We ran r²SCAN on the (110) surface plane of Co4PtAl5 intermetallic (P4/mmm) (film 7.9 angstroms in thickness) (remark: doubtful) and found that its specific surface energy is 2.05 J/m^2.

When substitutional Ag on the Rh site (AgRh) (4-fold site) in La2Rh3CuAl4 intermetallic (P-4m2) (substitution level 1/12) is calculated with HSE06, the substitution energy is 1.65 eV.

We ran r²SCAN on substitutional I on the Te site (ITe) (site 1 of 2) in Cd2Zn2SeTe3 (C2) (substitution level 1/12) and found that its substitution energy is 1.13 eV.

We ran HSE06+D3(BJ) on a 2D form of V2Sn2S3Se5 (Cm) (1-layer slab) and found that its theoretical energy gap is 0.00 eV.

When the neutral Zn self-interstitial (Zn_i) in Pt2Zn3Sn2 intermetallic (P63/mmc) (42-atom simulation cell) is calculated with MS0, the density of states N(E) averaged over approximately E_F ± 0.4 eV is 0.243 states/eV per atom.

We ran HSE03 on the (100) surface of SrPd2GaSi (P4/nmm) (4.3 Å film) and found that its theoretical energy gap is 0.00 eV.

We ran PBEsol on KGeF2I (P21/m) (remark: doubtful) and found that its hole effective mass (harmonic mean over directions) is 0.455 m_e, its VRH Poisson's ratio is 0.299, its shear sound speed (polycrystalline) is 1.241 km/s and its Debye temperature Θ_D from the average sound velocity is 136.9 K.

When the (11-20) surface of HfCu2 (P6/mmm) (6.3 Å film) is calculated with PET-OMat-S (machine-learned potential), the specific surface energy is 1.77 J/m^2.

When yttrium nickel boride (Y2Ni6B) (Fm-3m) is calculated with PBEsol (remark: doubtful: the cell is unstable against strain in DFT), the single-crystal elastic constant C11 is 204.5 GPa, the single-crystal elastic constant C12 is 129.9 GPa and the single-crystal elastic constant C44 is -28.93 GPa.

We ran PBEsol on a (100)-oriented LaIrGeN surface (P4/nmm) (film 10.1 angstroms in thickness) and found that its E_vac − E_F is 3.42 eV.

We ran r²SCAN on LaY3Si4 (Cm) and found that its bulk modulus B_0 is 82 GPa.

When BaBiO3 (barium bismuthate) (P-1) is calculated with PBEsol, the optical reflectivity at a wavelength of 589 nm is 14.98 %, the refractive index at 589 nm is 2.124, the absorption index k at 589 nm is 0.484, the refractive index at 193 nm is 2.015 and the absorption index k at 193 nm is 1.223.

We ran PBEsol on a neutral vacant Y site (VY) in yttrium scandium indium nitride (YScIn2N4) (Cmmm) (supercell size: 32 atoms, reference: pure elements) and found that its defect formation energy is 8.56 eV.

We ran PET-MAD-S 1.6 (machine-learned potential) on substitutional Hf on the Zr site (HfZr) (13-fold site) in Zr4MoIn3 intermetallic (P4/mmm) (substitution level 1/16) and found that its substitution energy is 0.02 eV.

We ran r²SCAN on a sheet of SrS2O6 (R3) (2 layers) and found that its electron affinity (EA) is 1.98 eV.

When a neutral vacant F site (VF) (site 2 of 3) in a sheet of gold cobalt fluoride (AuCoF6) (32-atom simulation cell) is calculated with PBEsol (remark: doubtful), the theoretical largest gap near E_F is 0.618 eV.

We ran HSE06 on BaZrO3 (barium zirconate) (I4/mcm) and found that its theoretical largest gap near E_F is 4.701 eV and its theoretical E_gap (HOMO-LUMO) is 4.701 eV. Experiment gives BaZrO3 (cubic perovskite, Pm-3m) a band gap of 4.8 eV (powder, UV-visible spectroscopy).

When the (11-20) surface plane of LaRhGa intermetallic (P63/mmc) (film 6.5 angstroms in thickness) is calculated with HSE06 (remark: doubtful: the cell's symmetry or starting geometry may have kept it from a lower structure), the density of states N(E) averaged over approximately E_F ± 0.2 eV is 0.694 states/eV per atom.

We ran r²SCAN on Hf3Ru2Ga (P4/mmm) and found that its volume is 17.3 A^3/atom.

When the (110) surface plane of MnNiSn intermetallic (F-43m) (film 6.1 angstroms in thickness) is calculated with HSE06, the E_vac − E_F is 4.22 eV.

When a neutral vacant Bi site (VBi) in YAg9Bi2 intermetallic (P-1) (36-atom simulation cell) is calculated with r2SCAN+SOC, the density of states N(E) averaged over approximately E_F ± 0.4 eV is 0.393 states/eV per atom.

We ran WC on substitutional Mg on the Hf site (MgHf) in SrHfO3 (strontium hafnate) (Pnma) (substitution level 1/8) (remark: doubtful: it includes the strain energy of another functional's geometry) and found that its substitution energy is 7.90 eV.

When a (010)-oriented ordered Si0.5Ge0.5 surface (P21/m) (d_slab = 7.8 Å, hydrogen termination) is calculated with HISS, the electron affinity (EA) is 3.07 eV.

We ran HSE06 on a (010)-oriented ordered Mg0.5Cd0.5S surface (Cm) (film 10.2 angstroms in thickness) and found that its electron affinity (EA) is 3.44 eV.